Computed values

| Crystal | Symmetry | System | observed | Method | Elastic-constant Debye temperature T_D [K] |
|---|---|---|---|---|---|
| Ag1 As1 Ca1 | P-62m | - | Debye temperature 278 K (single crystal, calorimetric, low-temperature Cp/T fit with T^3 and T^5 terms) | DFT-PBEsol | 320.6 |
| CsRbBr2I4 | R-3m | - | - | DFT-r2SCAN | 87.32 |
| Al5 Co1 Pd1 Sr1 | Imm2 | - | - | DFT-r2SCAN | 406.5 |
| As1 Ba4 Br5 | Immm | - | - | DFT-PBEsol | 157.3 |
| Pt1 Ru1 | R-3m | - | - | DFT-r2SCAN | 407.2 |
| Al1 B1 Cu2 Se4 | I-4 | - | - | DFT-PBEsol | 335.3 |
| Ge2 V1 | I4/mmm | - | - | DFT-r2SCAN | 526.2 |
| Ni1 Ru2 | Cmcm | - | - | DFT-HSE06 | 515.5 |
| Be1 Ca3 N2 O1 | P4/mmm | - | - | DFT-HSE06 | 566.6 |
| orthorhombic PdSi | - | pressurized to 3 GPa | - | DFT-r2SCAN | 421.5 |
| Be1 Cu2 I4 | I-42m | - | - | DFT-r2SCAN | 180.6 |
| Hf1 Lu1 N4 Zr2 | P2/m | - | - | DFT-r2SCAN | 588.6 |
| Cs1 K1 Li1 Sb1 | P21/m | - | - | AM05 | 146.7 |
| Mg3CrO6 | R3 | - | - | DFT-PBEsol | 596.5 |
| Pd6 Rh1 V1 | P4/mmm | - | - | DFT-r2SCAN | 353.5 |
| Ag1 Au3 In1 | C2/c | - | - | DFT-PBEsol | 160.5 |
| Ag1 Au1 Ir8 | P2/m | - | - | DFT-r2SCAN | 345.6 |
| Al2 Ca2 F2 Ge1 O8 Si1 | C2 | - | - | DFT-r2SCAN | 655.8 |
| Al1 Cu1 Mg1 Te3 | Cm | - | - | DFT-HSE06 | 221.3 |
| Al3 In1 P1 Sb3 | Pmm2 | - | - | MACE-MPA-0 (machine-learned potential) | 261.3 |
| Al1 Sc2 Si2 | Immm | - | - | DFT-HSE06 | 597.5 |
| LiPtPd2 | P4/mmm | on the lattice of MgPtPd2 | - | DFT-PBEsol | 281.1 |
| Ga2 Lu1 | P6/mmm | - | - | DFT-PBEsol | 293.5 |
| La3Ru2Zn4 | C2/m | - | - | DFT-r2SCAN | 197.1 |
| Ge4 Sc2 Y1 | Immm | at the lattice parameters of YSc2Si4 | - | DFT-r2SCAN | 386.3 |
| Li2 Mg1 S2 Si1 Te2 | C2 | - | - | DFT-r2SCAN | 255.8 |
| As1 In8 P3 Sb4 | C2 | - | - | PET-OMAD-S (machine-learned potential) | 220.8 |
| Ge4 Ni1 Pt3 | Pm | - | - | DFT-PBEsol | 302.0 |
| O1 Sc2 Zn1 | R-3m | at the lattice parameters of MgSc2O | - | DFT-PBEsol | 369.0 |
| Be1 Cd2 Mg1 Te4 | P3m1 | - | - | DFT-PBEsol | 180.3 |
| As1 W1 | Pnma | - | - | DFT-HSE06 | 354.6 |
| NbRuCoAl | Pmmm | - | - | DFT-PBEsol | 441.6 |